Simulation summary

CaMg5P4 (P-3m1)
functional: BEEF-vdW
mean atomic volume: 21 A^3/atom

Ca3SnPb2Hg3O6Cl6 (Cm)
functional: WC
effective mass of electrons: 0.64 m_0

GaP(0 0 1) surface (P4_2/mnm), 3.8 Å film
functional: DFT-PBEsol
computed band gap E_g: 2.1 eV
experiment: bulk GaP (phase not stated): band gap 2.26 eV (indirect, approximate)

ordered Ba0.5Sr0.5PdP (P-3m1)
functional: MACE-MPA-0 (machine-learned potential)
lowest q = 0 optical phonon frequency ν_opt (minus sign if imaginary): 66.02 cm-1

TiCl2, V substituting for Ti in a sheet, 1 in 12
functional: DFT-HSE06
remark: doubtful
computed largest E_g near the Fermi energy: 0.568 eV
computed occupied-unoccupied gap: 0.568 eV

ordered Ta0.5Nb0.5W3(0 1 0) surface (Imm2), 9.0 Å film
functional: DFT-r2SCAN
mean NN distance: 2.703 Å
vertical distance between the film's topmost and bottommost nuclei: 6.883 Å
minimum nearest-neighbour distance: 2.641 Å

WMo2Se4Te2 (Cm), isolated sheet, 2 layers
functional: N12-SX
computed smallest direct gap: 1.276 eV

ordered Sn0.25Ge0.5Si0.25TeS (P2)
functional: DFT-PBEsol
average distance from Te to its 2 nearest neighbors: 2.601 Å
average distance from S to its 2 nearest neighbors: 2.283 Å

Hf3TaSe4Te4 (Cm), isolated sheet, 1 layer
functional: rev-vdW-DF2
enthalpy of formation: -0.8 eV per atom

CaMgS2(0 0 1) surface (Cmcm), 13.7 Å film
functional: DFT-PBEsol
valence band maximum below the vacuum level: 5.1 eV

NbW3S3Se5 (P3m1), V_S (q = 0) (site 1 of 3), 36-atom cell
functional: r2SCAN+rVV10
mean outward relaxation of the nearest neighbours around the defect: -0.012 Å
greatest distance moved by any host atom: 0.046 Å

Ag4Au5Cu (P2/m)
functional: PET-OMat-S (machine-learned potential)
bulk modulus: 112 GPa

TiSn3S6Se2 (R-3m), Se_Sn (q = 0), 24-atom cell
functional: DFT-HSE06
computed largest E_g near the Fermi energy: 1.070 eV
computed occupied-unoccupied gap: 1.070 eV

ordered Mg0.2Zn0.8O (I4/mmm)
functional: DFT-HSE06
computed band gap E_g: 3.0 eV
experiment: Mg0.2Zn0.8O (wurtzite, P63mc): band gap 3.58 eV (film, 300 K, UV-Vis transmittance and reflectance)

CoSi4 (P3_121), Ir_Co, 1 in 6
functional: DFT-HSE06
substitution energy: -1.3 eV

Fe6CoNi5 (P4/mmm)
functional: DFT-PBEsol
average DOS within approximately ±0.4 eV of the Fermi level: 0.989 states/eV per atom
spin polarisation in the vicinity of the Fermi level: -16.71 %
largest local spin magnetic moment μ_spin: 2.598 μ_B

LaSb5O12 (R-3m), Sm_La, 1 in 4
functional: DD-RSH-CAM
computed occupied-unoccupied gap: 5.920 eV
M_tot per cell: 5 μ_B
largest local spin magnetic moment μ_spin: 4.924 μ_B

Ti2Ni2Sn(1 0 0) surface (P4_2/mnm), 13.5 Å film
functional: GAM
WF: 3.7 eV

Li2MnBr4 (Cmmm), Pt_Li, 1 in 8
functional: DFT-r2SCAN
M_tot per cell: 21 μ_B
largest local spin magnetic moment μ_spin: 4.608 μ_B

Rh2NiAl4(0001) surface (R-3m), 13.3 Å film
functional: HISS
WF: 4.3 eV

ordered Hg0.4Zn0.6Se0.8Te0.2(0 1 0) surface (R3m), 8.4 Å film
functional: Stillinger-Weber (force field)
surface energy σ: 0.7 J/m^2

ordered Sc0.4Al0.6N (Imm2), P_N (next to 4 Al), 1 in 25
functional: r2SCAN+rVV10
computed largest E_g near the Fermi energy: 2.335 eV
computed occupied-unoccupied gap: 2.335 eV

Si2N2O (Cmc21), H substituting for O, 1 in 12
functional: DFT-PBEsol
substitution energy: 6.6 eV

Sr2Pd3AuGa4 (P-4m2), neutral Au interstitial, 30-atom cell, from the pure elements
functional: DFT-PBEsol
ΔE_f: 0.8 eV